Simulation summary

According to r²SCAN+rVV10, F8 Hf1 Pd1 [C2/m] has a volume of 13 Å^3/atom.
According to HSE06 hybrid DFT, Be1 Te3 Zn2 [Imm2] has a volume of 27 Å^3/atom.
At the HSE06+D3 level, Bi2 K1 Li1 O6 [R3] shows a volume of 16 Å^3/atom.
At the r2SCAN meta-GGA level, B1 Li1 O4 Si1 [I-4] shows a volume of 9 Å^3/atom. Measurements on B1 Li1 O4 Si1 (I-4) find a volume of 9.29 Å³/atom (diffraction).
According to r²SCAN+rVV10, MoH2 [P63mc] has a volume of 7 Å^3/atom.
At the r2SCAN meta-GGA level, Ba1 Ni1 O5 Y2 [Immm] shows a volume of 14 Å^3/atom. Experiment gives it a volume of 13.63 Å³/atom (294 K, diffraction).
According to r²SCAN+rVV10, I2 Sc2 Si1 [R-3m] has a volume of 28 Å^3/atom.
At the r2SCAN meta-GGA level, C3 Mo2 Tc1 [P-62m] shows a volume of 10 Å^3/atom.
At the DFT (PBE) level, Ba1 Os1 Si1 [P4/nmm] shows a volume of 29 Å^3/atom.
According to r²SCAN+D4, Ac1 Bi2 I1 O4 [P4/mmm] has a volume of 20 Å^3/atom.
At the r²SCAN+D4 level, B4 O5 S1 [P1] shows a volume of 13 Å^3/atom.
According to r²SCAN+rVV10, Br12 Hf6 Si1 [R-3] has a volume of 26 Å^3/atom.
According to r2SCAN meta-GGA, In4 Ni1 Pa2 Te2 [I-4m2] has a volume of 25 Å^3/atom.
According to r2SCAN meta-GGA, CaAuSi [Imm2] has a volume of 20 Å^3/atom.
At the r2SCAN meta-GGA level, K2Na2Ca3H10 [I4/mmm] shows a volume of 17 Å^3/atom.
At the DFT (PBEsol) level, γ-Na2MoO4 shows a volume of 15 Å^3/atom. Measurements on Na2MoO4 (Fd-3m) find a volume of 13.50 Å³/atom (298 K, diffraction).
At the r2SCAN meta-GGA level, Li4OI2 [I4/mmm] shows a volume of 19 Å^3/atom.
At the r²SCAN+rVV10 level, Li3 Np1 O5 [Cmcm] shows a volume of 12 Å^3/atom.
According to r²SCAN+rVV10, perovskite SrHfS3 [Pnma] has a volume of 23 Å^3/atom.
At the r²SCAN+rVV10 level, CsCdBr3 [P63/mmc] shows a volume of 34 Å^3/atom. In experiments on CsCdBr3 (P63mc), the volume is 34.87 Å³/atom (293 K, diffraction).
At the r2SCAN meta-GGA level, Ba1 Ge1 O9 Si3 [Ama2] shows a volume of 13 Å^3/atom.
According to r2SCAN meta-GGA, Li2ZrF6 [P-31m] has a volume of 11 Å^3/atom. In experiments on it, the volume is 11.12 Å³/atom (diffraction).
According to r²SCAN+D4, ThSiN [R-3m] has a volume of 19 Å^3/atom.
According to r2SCAN meta-GGA, Al2 Ge2 K1 Rb1 [P-3m1] has a volume of 30 Å^3/atom.